DFT results

Q: What does DFT-PBEsol give for Mn3Si [Fm-3m] (remark: doubtful)?
A: The DOS near E$_F$ (about ±0.2 eV) is 0.991 states/eV per atom, the Fermi-surface average of v$_F$ is 1.813 10⁵ m/s, the electron spin polarization in an energy window around E$_F$ is 72.13 % and the maximum local spin moment is 2.206 Bohr magnetons.
In the lab, it shows an ordered moment of 1.72 μB (single crystal, for Mn, single-crystal neutron diffraction).

Task: estimate the DFT (r2SCAN) result for SnCdLi$_2$Br$_6$ [R3].
Answer: θ$_D$ from elastic constants 166.6 K

Q: What does DFT (r2SCAN) give for L12 SnNi$_3$ [Pm$\bar{3}$m]?
A: The mean atomic volume is 12.6 Å3/atom.
In experiments on SnNi3 (Pm-3m), the volume is 13.03 Å³/atom (diffraction).

Q: What does rMS-RPBEl give for FeCoScGe$_2$ [I$\bar{4}$m2] (-1.5% equibiaxial strain in (001))?
A: The mean atomic volume is 14.5 Å3/atom.

Task: estimate the r²SCAN+D4 result for BaHBr2 [P2/m].
Answer: ΔE$_f$ -2.05 eV/atom

Task: estimate the HISS result for Bi$_4$CaSrO$_8$ [Cm].
Answer: calculated min. direct gap 4.382 eV

Task: estimate the hybrid DFT (HSE06) result for CsRbGeCl4 [I4mm].
Answer: calculated energy gap 2.32 eV

Q: What does DFT (r2SCAN) give for ZnSrO$_2$ [R$\bar{3}$m]?
A: The mean atomic volume is 18.8 Å3/atom.
In the lab, ZnSrO2 (Pnma) shows a volume of 13.90 Å³/atom (diffraction).

Q: What does DFT (r2SCAN) give for BeRb$_3$KP$_2$ [R3m]?
A: The maximum zone-centre vibrational frequency of the computational cell is 864.1 cm^-1 and the excess enthalpy over a mechanical mixture of R$\bar{3}$m Rb$_4$BeP$_2$ and R$\bar{3}$m K$_4$BeP$_2$ is 6.389 meV/atom.

Task: estimate the TPSS result for HfSnO$_3$ [P2$_1$/m] (at the lattice parameters of PbHfO$_3$).
Answer: calculated energy gap 2.09 eV

Task: estimate the GW (G0W0@r²SCAN) result for MgCd$_5$S$_5$Se [P3m1].
Answer: calculated min. direct gap 2.473 eV

Q: What does DFT (r2SCAN) give for Cu$_4$Ti$_3$ [I4/mmm] (uniaxially strained by +1% along [001])?
A: The mean atomic volume is 13.7 Å3/atom.
Experimentally, unstrained Cu4Ti3 (I4/mmm) has a volume of 13.86 Å³/atom (diffraction).

Task: estimate the AM05 result for rutile SnO$_2$ [P4$_2$/mnm] ([001]–[110] shear strain: +3%).
Answer: E$_{strained}$ − E$_{unstrained}$ 3.126 meV/atom and shearing stress 2.723 GPa

Task: estimate the PET-OMAD-S (machine-learned potential) result for gamma-MoC (+2% equibiaxial strain in (0001)).
Answer: softest optical mode frequency at q = 0 (negative if unstable) 556.9 cm^-1

Q: What does hybrid DFT (HSE06) give for SnHfO$_4$ [Pmmm]?
A: The calculated min. direct gap is 3.797 eV.

Task: estimate the PET-OMat-S (machine-learned potential) result for ZrHf$_2$CN$_2$ [Fmmm].
Answer: mean atomic volume 12.1 Å3/atom

Q: What does WC give for Mo$_9$W$_2$Nb [Immm]?
A: The calculated energy gap is 0.00 eV.

Q: What does CHGNet 0.3.0 (machine-learned potential) give for fluorite-type CoSi$_2$ (+2% equibiaxial strain in (111))?
A: The mean atomic volume is 13.0 Å3/atom.
As measured, unstrained CoSi2 (Fm-3m) has a volume of 12.87 Å³/atom (diffraction).

Task: estimate the hybrid DFT (HSE06) result for LiTlS [P4/nmm].
Answer: calculated energy gap 1.51 eV

Q: What does DFT (r2SCAN) give for TaTiO$_4$ [I4$_1$md]?
A: The cell parameter a is 6.664 Å, the c-axis lattice parameter is 6.123 Å, the ρ$_{calc}$ is 7.153 g/cc, the mean nearest-neighbor separation is 1.970 Å and the mean Ti–neighbor distance (6 nearest neighbors) is 2.049 Å.

Task: estimate the DFT-PBEsol result for Zn$_3$HgSe$_2$Te$_2$ [P3m1] (remark: without LO-TO splitting).
Answer: highest phonon wavenumber at q = 0 (without LO–TO splitting) 220 cm^-1

Task: estimate the rigid-ion Morse (force field) result for Zn$_2$Mg$_5$O$_7$ [I4/mmm] (remark: without LO-TO splitting).
Answer: highest phonon wavenumber at q = 0 (without LO–TO splitting) 697 cm^-1

Task: estimate the DFT (r2SCAN) result for Ruddlesden-Popper Ba2ZrO4 [I4/mmm] (at 9 GPa) (remark: without LO-TO splitting).
Answer: highest phonon wavenumber at q = 0 (without LO–TO splitting) 588 cm^-1

Task: estimate the BLYP result for B$_4$N$_3$As [P3m1] (+1.2% equibiaxial strain in (0001)).
Answer: DOS near E$_F$ (about ±0.2 eV) 0.098 states/eV per atom and average of the two in-plane principal stresses (tension taken as positive) 5.837 GPa